alumotantite (TaAlO<sub>4</sub>), (010) surface, film 5.6 angstroms in thickness by DFT-PBE -> calculated smallest valence-to-conduction band gap at the same k-point 4.499 eV
indium aluminum antimonide (In<sub>2</sub>AlSb<sub>3</sub>) (P3m1, No. 156), (11-20) surface, film 6.8 angstroms in thickness by HSE06@PBE -> calculated smallest valence-to-conduction band gap at the same k-point 0.974 eV
ordered InSe<sub>0.5</sub>S<sub>0.5</sub> (P3m1, No. 156), sheet, 4-layer slab by GLLB-SC -> calculated smallest valence-to-conduction band gap at the same k-point 1.580 eV
In<sub>3</sub>PAs<sub>2</sub>(11-20) (P3m1, No. 156), film 6.4 angstroms in thickness by DFT-PBEsol -> calculated smallest valence-to-conduction band gap at the same k-point 0.764 eV; vs experiment: bulk In3PAs2 (alloy, F-43m): band gap = 0.7 eV (0 K, transmission edge and photoluminescence)
intermetallic Sr<sub>2</sub>Bi(100) (I4/mmm, No. 139), film 5.0 angstroms in thickness by PBE+D3 -> calculated smallest valence-to-conduction band gap at the same k-point 0.446 eV
2H-GaCuO<sub>2</sub>(10-10), film 10.2 angstroms in thickness by DFT (LDA) -> calculated smallest valence-to-conduction band gap at the same k-point 1.344 eV; vs experiment: bulk GaCuO2 (Pna21): band gap = 1.47 eV (powder, diffuse reflectance absorption edge)
TiGeO<sub>4</sub>(010) (Cmmm, No. 65), film 9.6 angstroms in thickness by DFT-PBEsol -> calculated smallest valence-to-conduction band gap at the same k-point 0.788 eV
zinc-blende MgSe(110), film 8.4 angstroms in thickness by PBE+D3(BJ)+SOC -> calculated smallest valence-to-conduction band gap at the same k-point 2.776 eV; vs experiment: bulk MgSe (zinc blende, F-43m): band gap = 4.05 eV (300 K)
β-GaSe (P6<sub>3</sub>/mmc, No. 194) by GLLB-SC -> calculated smallest valence-to-conduction band gap at the same k-point 1.577 eV; vs experiment: smallest direct gap = 1.97 eV (powder, diffuse reflectance)
GeSi<sub>5</sub>(010) (Imm2, No. 44), hydrogen-terminated film, 17.4 Å thick by PBE0@PBE -> calculated smallest valence-to-conduction band gap at the same k-point 2.049 eV
SiO<sub>2</sub>, (0001) film, about 9 Å thick, with selenium in place of the outermost oxygen by HSE06@PBE -> calculated smallest valence-to-conduction band gap at the same k-point 3.564 eV
ordered W<sub>0.5</sub>Mo<sub>0.5</sub>Se<sub>2</sub> (Pmmn, No. 59), sheet, 4-layer slab by GLLB-SC -> calculated smallest valence-to-conduction band gap at the same k-point 1.613 eV; vs experiment: bulk W0.5Mo0.5Se2 (alloy, P63/mmc): smallest direct gap = 1.56 eV (optical absorption at room temperature)
Na<sub>4</sub>OBr<sub>2</sub>(001) (I4/mmm, No. 139), film 7.3 angstroms in thickness by HSE06@PBE -> calculated smallest valence-to-conduction band gap at the same k-point 3.772 eV
RuGeS (Pmn2<sub>1</sub>, No. 31) by PBE0@PBE -> calculated smallest valence-to-conduction band gap at the same k-point 2.227 eV
2H-Si<sub>0.5</sub>Ge<sub>0.5</sub>(10-10), hydrogen-terminated film, 10.2 Å thick by HSE06@PBE (remark: doubtful: the k-mesh, or the interpolation on it, may be too coarse) -> calculated smallest valence-to-conduction band gap at the same k-point 1.469 eV
1T-SnSe<sub>2</sub>, sheet, number of layers: 1 by r2SCAN+rVV10 -> calculated smallest valence-to-conduction band gap at the same k-point 1.387 eV; vs experiment: bulk SnSe2 (CdI2 type (C6), P-3m1): smallest direct gap = 1.62 eV (direct transition, optical absorption)
CsTlI2 (#164) by DFT-PBE -> calculated smallest valence-to-conduction band gap at the same k-point 3.028 eV
Ga<sub>2</sub>S<sub>2</sub>Se(010) (Cc, No. 9), film 6.6 angstroms in thickness by rev-vdW-DF2 -> calculated smallest valence-to-conduction band gap at the same k-point 1.871 eV
CuPt-ordered GaAlAs2 (R3m), (11-20) surface, 10.1 Å film by DFT-PBE -> calculated smallest valence-to-conduction band gap at the same k-point 1.113 eV
ordered InP<sub>0.8</sub>As<sub>0.2</sub>(11-20) (R3m, No. 160), film 8.5 angstroms in thickness by DFT (LDA) -> calculated smallest valence-to-conduction band gap at the same k-point 1.121 eV
HAlO<sub>2</sub> (Cmc2<sub>1</sub>, No. 36), sheet, 2-layer slab by HSE06@PBE -> calculated smallest valence-to-conduction band gap at the same k-point 6.055 eV
FeNbSb half-Heusler(110), film 4.2 angstroms in thickness by DFT-r2SCAN (remark: doubtful: the gap is so narrow that the bands may be crossed or inverted) -> calculated smallest valence-to-conduction band gap at the same k-point 0.241 eV
BiTeI (P63mc) by PBE0@PBE -> calculated smallest valence-to-conduction band gap at the same k-point 2.297 eV; vs experiment: BiTeI (P-3m1): band gap = 0.38 eV
β-TaNO by HSE06@PBE -> calculated smallest valence-to-conduction band gap at the same k-point 3.506 eV; vs experiment: smallest direct gap = 2.67 eV (powder, optical)
periclase (MgO) by HSEsol -> calculated smallest valence-to-conduction band gap at the same k-point 6.091 eV; vs experiment: band gap = 7.8 eV (magnesia)
lead oxide (PbO) (P4/nmm, No. 129), sheet, 2-layer slab by HSE06@PBE -> calculated smallest valence-to-conduction band gap at the same k-point 3.166 eV; vs experiment: bulk PbO (P4/nmm): smallest direct gap = 2.84 eV (300 K, optical absorption)
ordered Cd<sub>0.5</sub>Zn<sub>0.5</sub>Se(11-20) (R3m, No. 160), film 8.3 angstroms in thickness by GLLB-SC -> calculated smallest valence-to-conduction band gap at the same k-point 2.848 eV; vs experiment: bulk Cd0.5Zn0.5Se (alloy, F-43m): band gap = 2.1 eV (experimental value quoted from Adachi's 2009 compilation)
orthorhombic MgGeN<sub>2</sub>(100) (Pna2<sub>1</sub>, No. 33), film 13.7 angstroms in thickness by DFT-PBE -> calculated smallest valence-to-conduction band gap at the same k-point 1.484 eV; vs experiment: MgGeN2 (Pna21): band gap = 4.28 eV (film, optical transmittance)
ordered Ge<sub>0.5</sub>Si<sub>0.5</sub>O<sub>2</sub> (P2<sub>1</sub>, No. 4) by MS2 -> calculated smallest valence-to-conduction band gap at the same k-point 4.971 eV
KH<sub>2</sub>N(100) (P4<sub>2</sub>/ncm, No. 138), film 12.4 angstroms in thickness by DFT-PBE -> calculated smallest valence-to-conduction band gap at the same k-point 2.036 eV
ordered W<sub>0.75</sub>Mo<sub>0.25</sub>S<sub>2</sub> (Cm, No. 8) by PBE0@PBE -> calculated smallest valence-to-conduction band gap at the same k-point 2.786 eV; vs experiment: W0.75Mo0.25S2 (alloy, P63/mmc): band gap = 2.27 eV (1 layer, 300 K, scanning tunnelling spectroscopy)
indium antimonide (InSb), (110) film, film thickness ~9 Å by HSE06@PBE -> calculated smallest valence-to-conduction band gap at the same k-point 1.325 eV